Task: estimate the hybrid DFT (HSE06) result for Bi₃ScS₆ (No. 148).
Answer: calculated direct gap E_g^dir 2.36 eV and calculated energy gap including spin-orbit interaction 1.78 eV

Q: What does r2SCAN+rVV10 give for the (110) surface plane of silicon(II) chloride (No. 63)?
A: The γ_surf is 0.07 J/m2.

Q: What does DFT (r2SCAN) give for Sc₃HfHgB₇ (No. 164)?
A: The net magnetization is 0.00 μB per atom.

Q: What does DD-r2SCANH with spin-orbit coupling give for ZrO2 (Pca21)?
A: The calculated band gap is 6.15 eV.
In experiments on ZrO2 (phase not stated), the band gap is 5.8 eV.

Q: What does r2SCAN+rVV10 give for Ag₂BeSiSeS₃ (No. 7)?
A: The rigidity modulus is 22 GPa and the modulus of elasticity is 61 GPa.

Task: estimate the r2SCAN+rVV10 result for the (100) surface plane of Bi₃Sb₂Te₂ (No. 12).
Answer: γ_surf 0.29 J/m2

Q: What does r2SCAN+U give for Ba₃CoO₅ (No. 140)?
A: The ΔH_f is -2.40 eV atom⁻¹.

Q: What does DFT (r2SCAN) give for Ta₆W₅Sb₂ (No. 123)?
A: The crystal density is 15.17 g/cm3, the E_coh is 7.20 eV atom⁻¹ and the N(E_F) is 0.536 per eV per atom.

Task: estimate the DFT (r2SCAN) result for zinc difluoride (No. 225).
Answer: average volume per atom 10.3 Å³ per atom
As measured, ZnF2 (P42/mnm) has a volume of 11.56 Å³/atom (diffraction).

Q: What does DFT (r2SCAN) give for Ti₈O₁₅ (No. 12) (remark: the magnetic order is undecided)?
A: The maximum local magnetic moment is 0.27 μB, the μ_0M is 0.03 T, the modulus of the electron spin polarization P(E_F) is 44 % and the ferromagnetic stabilization energy relative to the lowest competing magnetic order is 0.0 meV per magnetic atom.

Q: What does hybrid DFT (HSE06) give for Yb₅PtSe₄ (No. 87)?
A: The calculated band gap is 1.56 eV.

Task: estimate the DFT (r2SCAN) result for Zr₅OsTe₃ (No. 12).
Answer: bulk modulus 73 GPa